First-principles data

compound & space group & system & method & remark & result & observed \\
\hline
ordered KSbS0.5Se1.5 & P1, no. 1 & - & LAK & - & mean atomic volume 33.1 Å3/atom & - \\
WGe & P213, no. 198 & under uniaxial strain of -4.5% in the [111] direction & GGA-PBEsol & - & lowest zone-center optical phonon frequency (negative if imaginary) 87.14 cm-1 & - \\
ordered Sn0.1Si0.9 & I-4, no. 82 & - & TASK & - & harmonic average of the effective mass of holes over crystal directions 0.202 m_e & - \\
Sr3Bi2Se6 & R-3m, no. 166 & under uniaxial strain of -1% in the [1-100] direction & r²SCAN+D3(BJ)-ATM & - & calculated minimum vertical band gap 1.044 eV & - \\
Fe3PtB2 & Fmm2, no. 42 & same cell size and shape as Fe3NiB2 & PBEsol+DMFT & - & largest long-lived d-shell local moment in the paramagnetic state 1.129 μB; maximum short-time (τ = 0) d-shell moment 2.011 μB; ratio of the quasiparticle effective mass to the band mass 2.395 & - \\
Sc2Al3Ge & R-3m, no. 166 & - & OFR2 & - & formation energy per atom -0.51 eV/atom & - \\
YZnAsS & R-3m, no. 166 & - & r²SCAN+D3(BJ) & - & lowest zone-center optical phonon frequency (negative if imaginary) 58.91 cm-1 & - \\
Ba2SnGe & Amm2 & - & r²SCAN & - & lattice constant a 4.514 Å; b-axis lattice constant 5.254 Å; lattice constant c 12.34 Å; crystal density 5.287 g/cm^3; average nearest-neighbour interatomic distance 3.193 Å; shortest Ge–neighbor distance in the first coordination shell 2.824 Å & - \\
ordered Mg0.25Zn0.75S0.75Te0.25 & P3m1, no. 156 & same cell size and shape as CdZn3S3Te & r²SCAN-L & - & calculated minimum vertical band gap 0.372 eV & - \\
Mo2CoP & Amm2 & on the lattice of Ta2CoP & GGA-PBEsol & doubtful & electron-phonon mass enhancement parameter λ 0.430; electronic mean free path at T = 300 K 4.259 nm & - \\
Ti2PtAg & P4/mmm, no. 123 & - & r²SCAN & - & electronic density of states near the Fermi level (within about 0.2 eV) 1.184 states/eV per atom; mean Fermi velocity ⟨v_F⟩ 3.733 10⁵ m/s; intraband plasma frequency ω_p (isotropic average) 5.739 eV; Drude ħω_p (ab-plane component) 5.630 eV; intraband plasma frequency ω_p (E ∥ c) 5.951 eV; direction-averaged ρλ 6.672 10⁻¹⁶ Ω m² & - \\
ScHf3Ti2 & P-62m & - & MACE-MPA-0 (machine-learned potential) & - & mean atomic volume 20.7 Å3/atom & - \\
Ti4Ir3RhSb4 & P-43m, no. 215 & - & HSE & - & calculated VBM–CBM gap 1.69 eV & - \\
wolframite-type magnesium tungstate & - & biaxially strained by +1.6% in the (001) plane & GGA-PBEsol & - & lowest zone-center optical phonon frequency (negative if imaginary) 92.10 cm-1; mean electronic dielectric constant ε_∞ 4.358; static refractive index n(0) averaged over directions 2.088 & unstrained MgWO4 (P2/c): refractive index 1.988 (at 633 nm, least principal value, prism coupler) \\
Al3NiPt4 & I4/mmm, no. 139 & - & LAK & - & electronic density of states near the Fermi level (within about 0.4 eV) 0.408 states/eV per atom & - \\
NaHS (sodium hydrosulfide) & P21/m, no. 11 & - & HSE12 & - & calculated VBM–CBM gap 4.72 eV & - \\
ordered ZnSe0.25Te0.75 & R3m, no. 160 & - & r²SCAN & - & mean atomic volume 27.1 Å3/atom & - \\
SrCuGe3 & I4mm, no. 107 & - & PET-OMat-S (machine-learned potential) & without LO-TO splitting & highest phonon wavenumber at q = 0 (without LO–TO splitting) 204 cm-1 & - \\
CuAg2C3N3S3 & Cm, no. 8 & - & DFT-LDA & - & formation energy per atom 0.17 eV/atom & - \\
LaYO4 & P1, no. 1 & biaxially strained by +1.5% in the (010) plane & r²SCAN+rVV10 & - & energy difference ΔE with respect to the unstrained lattice 3.724 meV atom⁻¹; average of the two in-plane principal stresses (tension taken as positive) 2.796 GPa & - \\
VIrO4 & Cmmm & - & GGA-PBEsol & - & incompressibility 275 GPa & - \\
ordered CsBa0.5Sr0.5Cl3 & P4/m, no. 83 & - & ωB97X & - & calculated VBM–CBM gap 10.75 eV & - \\
LaTiPt2Ge2 & P-3m1, no. 164 & - & GGA-PBEsol & - & incompressibility 134 GPa & - \\
Li2NaInCl6 & R3, no. 146 & biaxially strained by -1.6% in the (10-10) plane & evGW@r²SCAN & - & calculated minimum vertical band gap 7.342 eV & - \\